1. yttrium iron garnet [Ia-3d, #230]: PBE0 C33 271 GPa, C44 78.7 GPa, C66 78.7 GPa [experiment: C44 = 76.5 GPa (garnet)]
2. zinc-blende cadmium(II) selenide [F-43m, #216]: OFR2 modulus of elasticity in shear (isotropic) 14.6 GPa, polycrystalline Young's modulus E 40.2 GPa, ν_iso 0.373, C11 63.5 GPa, C12 47.1 GPa, C13 47.1 GPa [experiment: CdSe (F-43m): Young's modulus = 53 GPa (film, on GaSb (211)B substrate, nanoindentation); CdSe (P63mc): shear modulus = 15.29 GPa (polycrystal, 295 K, from pulse-echo speeds of sound), Poisson's ratio = 0.38 (polycrystal, 295 K, from pulse-echo speeds of sound)]
3. B2BaCuO5 [C2, #5]: r2SCAN+U cell volume per atom 13.2 Å3/atom [experiment: volume = 13.04 Å³/atom (diffraction)]
4. trieuropium tetrasulfide [I-43d, #220]: optB88-vdW Eu spin moment 6.45 μ_B